Calculated properties

With r2SCAN meta-GGA, we obtain for Mg2Cr5C3 (space group Pm) (remark: the magnetic order is undecided) a largest atomic moment of 2.26 μB, a magnetisation of 0.59 T and a size of the spin polarisation at Fermi level of 47 %.

With r2SCAN meta-GGA, we obtain for yttrium tetraboride (YB4) (space group P4/mbm, tetragonal) a density of 4.33 g/cm³, an energy above competing phases of -115 meV/atom, a cohesive energy of 6.44 eV/atom and a states at Fermi level of 0.10 per eV per atom. Experimentally, YB4 (P4/mbm) has a density of 4.36 g/cm³ (tetragonal, theoretical (X-ray) density).

With r2SCAN meta-GGA, we obtain for ZnSrS2 (space group Pnma, orthorhombic) a formation energy of -1.7 eV/atom.

With r2SCAN meta-GGA, we obtain for Ru2SnFe2Mg2O12 (space group C2/m, monoclinic) a gain of the lowest order found, collinear or not, over the try's own of 0.0 meV per magnetic atom, a gain of a non-collinear order with the crystal held of 0.0 meV per magnetic atom, a gain of a non-collinear order over the lowest collinear one of 0.0 meV per magnetic atom, a gain of a non-coplanar order over the lowest flat or collinear one of 0.0 meV per magnetic atom, a lead of the lowest order, collinear or not, over parallel spins of 149 meV per magnetic atom and a magnetisation with spins free to turn of 0.00 T.

With r2SCAN meta-GGA, we obtain for SrCaZr2N2S2F2 (space group Pmm2) a formation energy of -2.7 eV/atom.

With r2SCAN meta-GGA, we obtain for Mn13Pd7Cu (space group Imm2) a largest atomic moment of 3.98 μB, a magnetisation of 0.15 T, a size of the spin polarisation at Fermi level of 6 % and a lead of parallel spins over the best other order of -230 meV per magnetic atom.

With r2SCAN meta-GGA, we obtain for Ru5Co2 (space group Cmcm, orthorhombic) a density of 11.51 g/cm³, an energy above competing phases of 31 meV/atom, a cohesive energy of 5.82 eV/atom and a states at Fermi level of 0.86 per eV per atom.

With r2SCAN meta-GGA, we obtain for Nb3Ti2C (space group P-1, triclinic) a net magnetic moment of 0.0 μB/atom.

Calculations on ScSb (space group P63/mmc) with r2SCAN+rVV10 yield a formation energy of -1.1 eV/atom. In experiments on ScSb (Fm-3m), the formation enthalpy is -224 kJ/mol, or -1.161 eV/atom (298 K, direct synthesis calorimetry).

Calculations on MgNb2Si (space group Cm) with r2SCAN meta-GGA yield a formation energy of -0.4 eV/atom.

Calculations on LiO2 (space group Cccm) with HSE06 hybrid DFT yield a formation energy of -0.9 eV/atom.

With r2SCAN meta-GGA, we obtain for AlF (space group P3) a net magnetic moment of 0.0 μB/atom.

With r2SCAN meta-GGA, we obtain for Li2Si (space group P3121) (no spin) a formation energy of -0.1 eV/atom.

With r2SCAN+rVV10, we obtain for scandium(III) sulfide (Sc2S3) (space group Fddd, orthorhombic) a formation energy of -2.2 eV/atom. Experiment gives it a formation enthalpy of -1171.5 kJ/mol (298 K).

Calculations on CuCaLi3Te3 (space group R3m, rhombohedral) with the RPA on formation and cohesion (on r2SCAN's orbitals) yield a formation energy by the RPA of -1.15 eV per atom and a cohesive energy by the RPA of 3.12 eV per atom.

With r2SCAN+rVV10, we obtain for Rb2(NH2)Cl (space group Pbcm) a net magnetic moment of 0.0 μB/atom.

Calculations on Sn4CaBa (space group P-3m1, trigonal) with r2SCAN with spin-orbit coupling yield an inversion energy by r2SCAN (negative if inverted) of -0.59 eV.

With r2SCAN meta-GGA, we obtain for Bi4O7 (space group P-1) a volume of 16 Å³/atom. Experiment gives it a volume of 15.47 Å³/atom (diffraction).

With r2SCAN meta-GGA, we obtain for ScHf2N (space group C2/m) a formation energy of -1.1 eV/atom.

Calculations on MgFe2ZnGe2 (space group P4/nmm) with r2SCAN meta-GGA yield a net magnetic moment of 0.8 μB/atom.

With r2SCAN+U, we obtain for Sc2FeCuO6 (space group Cm, monoclinic) a largest atomic moment of 3.97 μB, a magnetisation of 0.00 T and a lead of parallel spins over the best other order of -32 meV per magnetic atom.

With r2SCAN meta-GGA, we obtain for Mo2YN5 (space group Cmcm, orthorhombic) a density of 4.66 g/cm³, an energy above competing phases of 162 meV/atom, a cohesive energy of 5.62 eV/atom and a states at Fermi level of 0.01 per eV per atom.

Calculations on LiAg2VO4 (space group I-42m) with r2SCAN meta-GGA yield a net magnetic moment of 0.0 μB/atom.

Calculations on V3O4 (space group I41md, tetragonal) (double counting: following, kelvin: 600) with PBEsol+DMFT at 600 K yield a magnetic ions' share of the states at the poorer edge of the gap by DMFT, taken as 0 if there is no gap or a wide band sets it of 0.00 %.

With r2SCAN+rVV10, we obtain for TiHf2N4 (space group Pnma, orthorhombic) a calculated least direct gap of 0.88 eV.

Calculations on Zn3CuO3 (space group Pm, monoclinic) with r2SCAN meta-GGA yield a density of 6.17 g/cm³, an energy above competing phases of 52 meV/atom, a cohesive energy of 3.76 eV/atom and a states at Fermi level of 0.05 per eV per atom.

With r2SCAN meta-GGA, we obtain for Hf3WN6 (space group R-3) (no spin) a calculated band gap of 1.7 eV.

With spin-polarised G0W0 from HSE06 (with r2SCAN+U's spin-orbit coupling added), we obtain for VGaFe2O6 (space group R3, rhombohedral) (start: HSE06) a band gap by G0W0 from HSE06 with spin-orbit coupling of 2.24 eV, a splitting of the conduction edge between the spins by G0W0 from HSE06 with spin-orbit coupling of 1.74 eV and a margin from the conduction edge up to the lowest empty d level by G0W0 from HSE06 with spin-orbit coupling of 0.00 eV.

Calculations on Bi2In (space group C2/m, monoclinic) with r2SCAN+rVV10 yield a net magnetic moment of 0.0 μB/atom.

With r2SCAN meta-GGA, we obtain for RuGa5O4 (space group P-1, triclinic) a volume of 12 Å³/atom.

Calculations on FeF4 (space group I41md) with HSE06 hybrid DFT yield a calculated band gap of 3.7 eV.

Calculations on PdV3Sb3 (space group C2/c, monoclinic) with r2SCAN+rVV10 yield a formation energy of -0.3 eV/atom.